First-principles data

- GaP (gallium phosphide) (P4$_{2}$/mnm): HSE06 hybrid DFT V/N 21.5 Å3/atom [experiment: GaP (F-43m): volume 20.24 Å³/atom (diffraction)]
- ordered Sc$_{2}$S$_{0.5}$Te$_{2.5}$ (P$\bar{1}$), selenium replacing tellurium (site 1 of 3), 1 of 15 replaced: PET-OMat-S (machine-learned potential) ΔE$_{sub}$ -0.63 eV
- AgSn$_{5}$ (Fmmm), neutral silver-site vacancy, 24-atom host supercell: DFT (PBEsol) maximum atomic displacement in the host lattice 0.183 Å
- Co$_{6}$Pd (I4/mmm): N12 DOS near E$_{F}$ (about ±0.2 eV) 1.202 states/eV per atom, spin polarization around the Fermi energy -77.43 %, maximum local spin moment 1.677 μ_B
- ordered Cd$_{0.25}$Hg$_{0.75}$Te (Amm2), gold replacing mercury (site 1 of 2), 1 of 12 replaced: HSE06 hybrid DFT (remark: doubtful: it includes the strain energy of another functional's geometry) ΔE$_{sub}$ 1.02 eV
- K$_{2}$LaO$_{6}$At(110) (Fm$\bar{3}$m), 6.1 Å thin film: HSE06 hybrid DFT theoretical lowest direct band-gap energy E$_{dir}$ 2.782 eV
- Co$_{6}$Ni$_{7}$Cu (P3m1), zinc replacing cobalt (site 1 of 6), Zn doping level: 4.17%: DFT (PBEsol) DOS near E$_{F}$ (about ±0.4 eV) 1.138 states/eV per atom, spin polarization around the Fermi energy -61.22 %, net spin magnetic moment per cell 53.53 μ_B, maximum local spin moment 1.718 μ_B
- Hf$_{4}$C$_{3}$(10$\bar{1}$1) (R$\bar{3}$m), 8.5 Å thin film: DFT (PBEsol) DOS near E$_{F}$ (about ±0.2 eV) 0.713 states/eV per atom